Calculations on hübnerite (MnWO4) with B3LYP yield a lattice constant a of 4.849 Å, a lattice constant b of 5.856 Å, a lattice constant c of 5.027 Å and a cell angle β of 91.01 degrees. Experimentally, it has a = 4.83, b = 5.76, c = 4.998 Å (300 K, neutron powder diffraction, on the paper's own axes).
Calculations on Al2W3O12 in Pbcn with PBE+U yield a lattice constant a of 12.843 Å, a lattice constant b of 9.184 Å and a lattice constant c of 9.269 Å.
Calculations on Cs2MgSn3Se8 in #19 with RPBE (remark: it relaxed far from the starting structure) yield a lattice constant a of 8.256 Å, a lattice constant b of 15.140 Å and a lattice constant c of 19.374 Å. Experiment gives Cs2MgSn3Se8 (P212121) a = 7.905, b = 12.766, c = 18.474 Å (293 K, diffraction, on the paper's own axes).
With r2SCAN0, we obtain for vacancy-ordered double perovskite Cs2SnBr6 in Fm-3m a lattice constant a of 10.956 Å. When it is measured, a = 10.79 Å (J1_1 (K2PtCl6 type), diffraction).
Calculations on tetragonal CsAuCl3 perovskite in I4/mmm with PBE yield a lattice constant a of 7.632 Å and a lattice constant c of 11.304 Å. When it is measured, a = 7.49, c = 10.87 Å (tetragonal perovskite superlattice).
With HSEsol, we obtain for half-Heusler TiCoSb a lattice constant a of 5.768 Å. As measured, TiCoSb (F-43m) has a = 5.872 Å (MgAgAs type (half-Heusler)).
With PBE+D3, we obtain for rock-salt CsH in Fm-3m a lattice constant a of 6.317 Å. In experiments on it, a = 6.38 Å (NaCl type (B1)).
With r2SCANh, we obtain for orthorhombic LaInO3 in #62 a lattice constant a of 5.934 Å, a lattice constant b of 8.228 Å and a lattice constant c of 5.721 Å. Experimentally, it has a = 5.94, b = 8.216, c = 5.723 Å (295 K, diffraction, on the paper's own axes).
Calculations on AuSe in C2/m with rev-vdW-DF2 yield a lattice constant a of 8.118 Å, a lattice constant b of 3.747 Å, a lattice constant c of 6.444 Å and a cell angle β of 107.49 degrees. When it is measured, a = 8.363 Å (powder X-ray diffraction, on the paper's own axes).
Calculations on rhombohedral CsGeI3 with LAK yield a lattice constant a of 8.483 Å and a lattice constant c of 11.286 Å. In the lab, it shows a = 8.358, c = 10.61 Å (293 K, diffraction).
With PBEsol, we obtain for CsSbS2 in #14 a lattice constant a of 7.484 Å, a lattice constant b of 9.716 Å, a lattice constant c of 7.116 Å and a cell angle β of 102.61 degrees. Experimentally, it has a = 7.715, c = 7.059 Å (structure determination, on the paper's own axes).
With BLYP, we obtain for Zn2In2S5 in #160 a lattice constant a of 3.997 Å and a lattice constant c of 47.890 Å. Measurements on it find a = 3.85, c = 46.27 Å (IIIa, 300 K).
Calculations on LaAgSb2 in #129 with PBEsol yield a lattice constant a of 4.379 Å and a lattice constant c of 10.650 Å. As measured, LaAgSb2 (P4/nmm) has a = 4.394, c = 10.868 Å (tetragonal layered, single crystal, 240 K, single-crystal X-ray diffraction).
Calculations on RuIn3 in #136 with r2SCAN+D4 yield a lattice constant a of 7.006 Å and a lattice constant c of 7.267 Å. Experimentally, it has a = 6.995, c = 7.236 Å (powder X-ray diffraction).
Calculations on orthorhombic perovskite AgNbO3 in #57 with rev-vdW-DF2 yield a lattice constant a of 5.570 Å, a lattice constant b of 5.644 Å and a lattice constant c of 15.622 Å. As measured, AgNbO3 (Pbcm) has a = 5.546, b = 5.603, c = 15.636 Å (292 K, diffraction, on the paper's own axes).
With B3LYP, we obtain for ReCl3 in #166 (remark: it relaxed far from the starting structure) a lattice constant a of 10.490 Å and a lattice constant c of 35.943 Å. Experimentally, it has a = 10.33, c = 20.36 Å (diffraction).
With r2SCANh, we obtain for D88 Zr5Si3 a lattice constant a of 7.987 Å and a lattice constant c of 5.559 Å. In the lab, it shows a = 7.87, c = 5.54 Å (Mn5Si3 type).
With vdW-DF3-opt2, we obtain for AgBiP2Se6 in #148 a lattice constant a of 6.674 Å and a lattice constant c of 39.294 Å. Experiment gives it a = 6.652, c = 39.615 Å (single crystal, 298 K, single-crystal X-ray diffraction).
Calculations on Cs5P5Se12 in #81 with vdW-DF3-opt2 yield a lattice constant a of 13.754 Å and a lattice constant c of 7.509 Å. Measurements on Cs5P5Se12 (P-4) find a = 13.968, c = 7.546 Å (292 K, diffraction).
Calculations on farringtonite Mg3(PO4)2 with revPBE yield a lattice constant a of 5.152 Å, a lattice constant b of 8.449 Å, a lattice constant c of 9.041 Å and a cell angle β of 120.06 degrees. Experiment gives Mg3(PO4)2 (P21/c) a = 5.07 Å (Weissenberg photographs, on the paper's own axes).
Calculations on lakargiite (CaZrO3) with optB86b-vdW yield a lattice constant a of 5.773 Å, a lattice constant b of 8.009 Å and a lattice constant c of 5.572 Å. When it is measured, a = 5.759, b = 8.007, c = 5.583 Å (diffraction, on the paper's own axes).
Calculations on BeAl6O10 in #14 with r2SCAN+D4 yield a lattice constant a of 8.901 Å, a lattice constant b of 13.784 Å, a lattice constant c of 9.529 Å and a cell angle β of 90.03 degrees.
With r2SCANh, we obtain for filled skutterudite CeRu4Sb12 a lattice constant a of 9.297 Å. Measurements on it find a = 9.272 Å.
Calculations on rock-salt BaTe with SCAN yield a lattice constant a of 7.057 Å. Measurements on it find a = 7 Å (cF8).
With BEEF-vdW, we obtain for eta-AuSn4 in #68 a lattice constant a of 6.690 Å, a lattice constant b of 12.119 Å and a lattice constant c of 6.731 Å. Experimentally, it has a = 6.547, b = 11.757, c = 6.496 Å (X-ray diffraction, on the paper's own axes).
With HSEsol, we obtain for Ti2SnC MAX phase in #194 a lattice constant a of 3.117 Å and a lattice constant c of 13.660 Å. Measurements on Ti2SnC (P63/mmc) find a = 3.16, c = 13.68 Å.
With LAK, we obtain for NaYTe4O10 in P42/nbc a lattice constant a of 9.000 Å and a lattice constant c of 13.649 Å. Experimentally, NaYTe4O10 (P42/nbc) has a = 8.934, c = 13.485 Å (298 K, diffraction).
With OFR2, we obtain for α-GaTe a lattice constant a of 17.571 Å, a lattice constant b of 4.067 Å, a lattice constant c of 10.515 Å and a cell angle β of 105.35 degrees. When GaTe (C2/m) is measured, a = 17.404, b = 4.077, c = 10.456 Å (on the paper's own axes).
With r2SCAN0, we obtain for LaSbS2Br2 in #14 a lattice constant a of 8.780 Å, a lattice constant b of 9.289 Å, a lattice constant c of 18.015 Å and a cell angle β of 103.64 degrees.
Calculations on CaF2-type CoSi2 with AM05 yield a lattice constant a of 5.304 Å. As measured, it has a = 5.35 Å (C1).
With revPBE, we obtain for Bi7O5F11 in #5 a lattice constant a of 13.821 Å, a lattice constant b of 5.830 Å, a lattice constant c of 9.441 Å and a cell angle β of 96.16 degrees. Experiment gives it a = 13.524, b = 5.529, c = 9.189 Å (293 K, powder X-ray diffraction, on the paper's own axes).
Calculations on cubic perovskite TlMnCl3 in #221 with vdW-DF2 yield a lattice constant a of 5.128 Å. Experimentally, TlMnCl3 (Pm-3m) has a = 5.02 Å (G0, cubic perovskite, 330 K).